Computed values

Formula, Space group, System, Functional, Remark, Result, experimental value
Ti₂PtAl₃, #194, "+3% (0001) biaxial strain, out-of-plane dimension fixed", PBEsol+SOC, doubtful, magnetization M 0.20 μB/atom, -
Cd₂LaPt, #63, -, r²SCAN, -, "near-Fermi-level density of states (DOS, window half-width ≈ 0.2 eV) 0.393 states/eV per atom", -
AgAl₃, #194, -, GGA-PBEsol, -, "near-Fermi-level density of states (DOS, window half-width ≈ 0.2 eV) 0.432 states/eV per atom", -
NiPt6In, P4/mmm, -, GGA-PBEsol, -, average volume per atom 14.9 Å3/atom, -
Co5Ag3, Pmm2, -, EAM (force field), without LO-TO splitting, highest-frequency Γ mode without LO–TO splitting 261 cm⁻¹, -
Co2In3Ni2, R3m, -, r²SCAN, doubtful: it includes the strain energy of another functional's geometry, ΔH_f 0.41 eV/atom, -
C₈H₆N₂O₂Te₄, #2, (010) in-plane biaxial strain of +2%, rVV10, -, "near-Fermi-level density of states (DOS, window half-width ≈ 0.4 eV) 0.112 states/eV per atom; E_strain 0.926 meV/atom; mean in-plane normal stress in the tension-positive convention 0.468 GPa", -
Gd₃Pt₂AuIn₃, #189, with the lattice vectors of La₃Pt₂AuIn₃, GGA-PBEsol, -, mean nearest-neighbour (NN) spacing 2.958 Å; average of the 11 shortest interatomic distances from the Gd site 3.275 Å, -
YScAlIn₃Te₆, #5, "C2 ordering, 40% unlike pairs", BEEF-vdW, -, calculated bandgap 0.00 eV, -
Mo₂In₂C, #194, "+2% (0001) biaxial strain, out-of-plane dimension fixed", BEEF-vdW, -, "near-Fermi-level density of states (DOS, window half-width ≈ 0.2 eV) 0.625 states/eV per atom; E_strain 11.93 meV/atom; mean in-plane normal stress in the tension-positive convention 5.167 GPa", -
Ba2BiTaO6, Pmm2, "-3% uniaxial strain along [010], other dimensions held", GGA-PBEsol, doubtful, directional harmonic mean hole mass ⟨1/m_h*⟩⁻¹ 1.079 mₑ, -
CdPb₄Se₃Te₂, #8, -, BEEF-vdW, -, average volume per atom 31.7 Å3/atom, -
AlN, #225, uniaxial strain ε = -3% along [110], SCAN+rVV10, -, average volume per atom 8.0 Å3/atom, unstrained AlN (P63mc): volume = 10.43 Å³/atom (diffraction)
C12H14N4O6Hg, P-1, on the lattice of C12H14N4O6Zn, rev-vdW-DF2, -, calculated lowest direct bandgap 2.218 eV, -
ZrPdCuIn, F-43m, -, mBEEF, -, "near-Fermi-level density of states (DOS, window half-width ≈ 0.4 eV) 0.408 states/eV per atom", -
Co₂Cu₂Ni₃, #160, -, GGA-PBEsol, -, ρ 9.394 g/cm3; mean nearest-neighbour (NN) spacing 2.447 Å; cell parameter a 2.461 Å; c 42.57 Å; average of the 12 shortest interatomic distances from the Cu site 2.489 Å, -